| formula | space group | system | functional | result | lab value |
|---|---|---|---|---|---|
| ordered Si0.1Ge0.9 | I-4m2, no. 119 | under uniaxial strain of -0.8% in the [110] direction | GFN1-xTB (tight binding) | frequency of the lowest Γ-point optical mode (negative values denote imaginary frequencies) 49.74 1/cm | - |
| MoSi2-type Zr2Pd | I4/mmm, no. 139 | - | r2SCAN meta-GGA | frequency of the lowest Γ-point optical mode (negative values denote imaginary frequencies) 116.0 1/cm; ρ_ph(300 K) in the ab plane 19.08 μΩ-cm; ρ_ph(300 K) along c 22.47 μΩ-cm; electron-phonon interaction constant lambda 0.406; 300 K electron mean free path 7.737 nm | - |
| iron cobalt germanide Fe3Co4Ge | P4/mmm, no. 123 | under an applied pressure of 8 GPa | GGA-PBEsol | frequency of the lowest Γ-point optical mode (negative values denote imaginary frequencies) 132.4 1/cm | - |
| cadmium actinium oxide CdAc2O4 | I4/mmm, no. 139 | using the MgAc2O4 cell parameters | MACE-MPA-0 (machine-learned potential) | frequency of the lowest Γ-point optical mode (negative values denote imaginary frequencies) -103.1 1/cm | - |
| KSrIrH6 | F-43m | - | r2SCAN meta-GGA | frequency of the lowest Γ-point optical mode (negative values denote imaginary frequencies) 112.8 1/cm; mean clamped-ion dielectric constant 3.320; zero-frequency electronic refractive index (directional average) 1.822; double refraction (n_e − n_o) 0.000 | - |
| Zn2BiSbO6 | R-3, no. 148 | - | r2SCAN meta-GGA | frequency of the lowest Γ-point optical mode (negative values denote imaginary frequencies) -34.73 1/cm; mean clamped-ion dielectric constant 4.674; zero-frequency electronic refractive index (directional average) 2.162; double refraction (n_e − n_o) 0.086 | - |
| ordered Mg0.4Zn0.6O | R3m, no. 160 | - | MACE-MPA-0 (machine-learned potential) | frequency of the lowest Γ-point optical mode (negative values denote imaginary frequencies) 61.82 1/cm | - |
| AlTaO4 | I41md | - | r2SCAN meta-GGA | frequency of the lowest Γ-point optical mode (negative values denote imaginary frequencies) 107.2 1/cm; c-axis lattice thermal conductivity at room temperature 10.62 W/(m K) | AlTaO4 (C2/m): thermal conductivity = 3.9 W/(m K) (polycrystal, 94.5% dense, 298 K, laser flash with DSC heat capacity) |
| calcium copper oxide Ca2CuO3 | Immm, no. 71 | ε_biax = +2% in the (100) plane | r2SCAN meta-GGA | frequency of the lowest Γ-point optical mode (negative values denote imaginary frequencies) 157.8 1/cm | - |
| ZrNbV4 | F-43m | +1% uniaxial strain along [111] | PET-OMAD-S (machine-learned potential) | frequency of the lowest Γ-point optical mode (negative values denote imaginary frequencies) 129.7 1/cm | - |
| Co-Pt compound Co4Pt5 | I4/mmm, no. 139 | - | MACE-MPA-0 (machine-learned potential) | frequency of the lowest Γ-point optical mode (negative values denote imaginary frequencies) 81.66 1/cm | - |
| 1T-NbSe2 | - | [11-20], [0001] shear strain component = +3.6% | r²SCAN+D3(BJ) | frequency of the lowest Γ-point optical mode (negative values denote imaginary frequencies) 152.1 1/cm | - |
| lead zinc iodide Pb2ZnI6 | P-31m, no. 162 | using the Pb2CdI6 cell parameters | rVV10 | frequency of the lowest Γ-point optical mode (negative values denote imaginary frequencies) 12.32 1/cm | - |
| lithium aluminum tantalum oxide LiAl2TaO6 | Pnnm, no. 58 | - | GGA-PBEsol | frequency of the lowest Γ-point optical mode (negative values denote imaginary frequencies) -280.2 1/cm; mean clamped-ion dielectric constant 4.033; zero-frequency electronic refractive index (directional average) 2.008 | - |
| MgB2SiO6 | R-3 | - | r2SCAN meta-GGA | frequency of the lowest Γ-point optical mode (negative values denote imaginary frequencies) 300.2 1/cm; orientation-averaged phonon thermal conductivity at room temperature 25.97 W/(m K); κ_lat ⊥ c at room temperature 30.50 W/(m K); c-axis lattice thermal conductivity at room temperature 16.91 W/(m K); mean phonon thermal conductivity κ_ph at room temperature, excluding phonon-isotope scattering 26.75 W/(m K) | - |
| ordered Ta1.5Nb0.5W | Cmm2, no. 35 | - | GGA-PBEsol | frequency of the lowest Γ-point optical mode (negative values denote imaginary frequencies) 57.00 1/cm; electron-phonon interaction constant lambda 0.646; 300 K electron mean free path 5.480 nm | - |
| cadmium zinc selenide Cd3Zn4Se7 | R3m, no. 160 | (0001) plane strained biaxially by +2%, remaining dimensions unchanged | MACE-MPA-0+D3(BJ) (machine-learned potential) | frequency of the lowest Γ-point optical mode (negative values denote imaginary frequencies) 19.69 1/cm | - |
| cesium tin hydride CsSnH | Ama2, no. 40 | [010], [100] shear strain component = +2.25% | GGA-PBEsol | frequency of the lowest Γ-point optical mode (negative values denote imaginary frequencies) 39.71 1/cm | - |
| calcium silver tin selenide CaAg2SnSe4 | I-4, no. 82 | - | PET-OMat-S (machine-learned potential) | frequency of the lowest Γ-point optical mode (negative values denote imaginary frequencies) 24.71 1/cm | - |
| In2AlP2As | I-4m2, no. 119 | under an applied pressure of 2 GPa | GGA-PBEsol | frequency of the lowest Γ-point optical mode (negative values denote imaginary frequencies) 49.76 1/cm; orientation-averaged phonon thermal conductivity at room temperature 17.50 W/(m K); κ_lat ⊥ c at room temperature 20.16 W/(m K); mean phonon thermal conductivity κ_ph at room temperature, excluding phonon-isotope scattering 17.52 W/(m K) | - |
| Sr-Cu-Zn-In compound SrCuZn2In | Imm2, no. 44 | - | MACE-MPA-0 (machine-learned potential) | frequency of the lowest Γ-point optical mode (negative values denote imaginary frequencies) 74.52 1/cm | - |
| Rb2MoH4Br2 | I4/mmm, no. 139 | - | GGA-PBEsol | frequency of the lowest Γ-point optical mode (negative values denote imaginary frequencies) -651.5 1/cm | - |
| SnZr3CGe3 | P3m1, no. 156 | - | PET-OMAD-S (machine-learned potential) | frequency of the lowest Γ-point optical mode (negative values denote imaginary frequencies) -78.98 1/cm | - |
| Ta4Re | R-3m | - | HSE06 hybrid DFT | frequency of the lowest Γ-point optical mode (negative values denote imaginary frequencies) 142.7 1/cm | - |